Ag$_{2}$CrPd$_{5}$ in I4/mmm, #139 by r²SCAN => atomic volume 15.4 A^3/atom
As$_{2}$Mg$_{2}$O$_{5}$ in P-1, #2 by r²SCAN => atomic volume 13.1 A^3/atom
double perovskite CuIrLa$_{2}$O$_{6}$ in P2$_{1}$/c, #14 by r²SCAN => atomic volume 12.6 A^3/atom
Ti3AlO (titanium aluminum oxide) in Pm-3m by r²SCAN => atomic volume 13.8 A^3/atom
Gd2Ge2O7 in P41212 by r²SCAN => atomic volume 13.5 A^3/atom; vs lab value: Gd2Ge2O7 (P1): volume 13.02 Å³/atom (diffraction)
In$_{2}$SrY in P4/mmm, #123 by r²SCAN => atomic volume 29.7 A^3/atom
CoCuHf$_{2}$ in P2$_{1}$/m, #11 by r²SCAN => atomic volume 16.2 A^3/atom
Am$_{2}$BrO$_{2}$ in C2/m, #12 by r²SCAN => atomic volume 21.0 A^3/atom